PdTeI2 (P-1) by r2SCAN+rVV10 → average electron effective mass 0.42 m₀
Sr2Pd5As2 (P4/mmm) by r2SCAN → Bader partial charge averaged over Sr sites 1.40 e, Bader partial charge averaged over Pd sites -0.46 e, Bader partial charge averaged over As sites -0.26 e
YZr4Co5 (P4/mmm) by r2SCAN → cell volume per atom 17.1 A^3/atom
Sb2Te3 (P-3m1) by r2SCAN+rVV10 → bulk modulus divided by modulus of rigidity 1.86, compressional wave velocity 2.87 km s⁻¹, S-wave velocity VS 1.61 km s⁻¹, average acoustic velocity 1.79 km s⁻¹, TD 165 K, amorphous limit of the lattice thermal conductivity 0.33 W/m-K [observed: Sb2Te3 (R-3m): longitudinal speed of sound = 2.95 km/s (polycrystal, 300 K, resonant ultrasound), transverse speed of sound = 1.75 km/s (polycrystal, 300 K, resonant ultrasound), mean speed of sound = 1.85 km/s (powder, 20 K, Debye average from the Debye level in nuclear inelastic scattering); Sb2Te3 (trigonal, R-3m): Debye temperature = 160 K (80 K)]
Rb2AcBiSe4 (P2/m) by r2SCAN+rVV10 → per-atom electron population of the occupied Ac(5f) states 0.5, barycentre of the filled part of the Ac 5f band referenced to the valence band edge Ev -2.26 eV, per-atom electron population of the occupied Se(4p) states 4.8, barycentre of the filled part of the Se 4p band referenced to the valence band edge Ev -1.10 eV
MgNiAl3 (Pnma) by r2SCAN → ε′(633 nm) -11, dielectric loss factor ε″ at 633 nm wavelength 29
Ba2PdGe3 (Fmmm) by r2SCAN → Ba 5d PDOS at EF (states/eV/Ba atom) 0.49, Pd 4d PDOS at EF (states/eV/Pd atom) 0.35, Ge 4s PDOS at EF (states/eV/Ge atom) 0.016, Ge 4p PDOS at EF (states/eV/Ge atom) 0.55
CsNaIn2I4 (P2/m) by r2SCAN+rVV10 → Bader partial charge averaged over Cs sites 0.78 e, Bader partial charge averaged over Na sites 0.89 e, Bader partial charge averaged over In sites 0.64 e, Bader partial charge averaged over I sites -0.74 e
Na3ScCr2Te6 (C2/m) by r2SCAN+rVV10 → electron m* (∥ a) 1.8 m₀, electron effective mass along the b axis 1.9 m₀
CsTl(SeO4)2 (R-3) by r2SCAN → E(VB) − E(VB−1) 0.00 eV
C12H12N10NiO4S2 (P-1) by r2SCAN+rVV10 → Bader partial charge averaged over Ni sites 1.36 e, Bader partial charge averaged over C sites 0.85 e, Bader partial charge averaged over O sites -1.24 e, Bader partial charge averaged over N sites -1.15 e, Bader partial charge averaged over H sites 0.38 e, Bader partial charge averaged over S sites 0.17 e
Ag2PbGeS4 (Ama2) by r2SCAN → shortest Ge–S distance 2.22 angstrom, shortest Ag–S distance 2.49 angstrom, shortest Pb–S distance 2.90 angstrom
Sr2PdAuGa4 (Amm2) by r2SCAN → C44 14.6 GPa, C55 19.9 GPa, C66 45.6 GPa
SrLaTe2 (R-3m) by r2SCAN+rVV10 → L* value 42, a* 5, CIE 1976 b* coordinate -16, metric chroma C*ab 17
Ti4Sn2CP (P-3m1) by r2SCAN → ΔEf -0.78 eV per atom
V2Ru3Ge2 (R3m) by r2SCAN shifted to the HSE06 gap → n∞ 5.07, ε∞ 25.7, refractive index at a wavelength of 589 nm 6.84, long-wavelength Δn 0.081, refractive-index anisotropy at 589 nm 0.419, photon energy at which the direct absorption coefficient reaches 1 μm⁻¹ 1.55 eV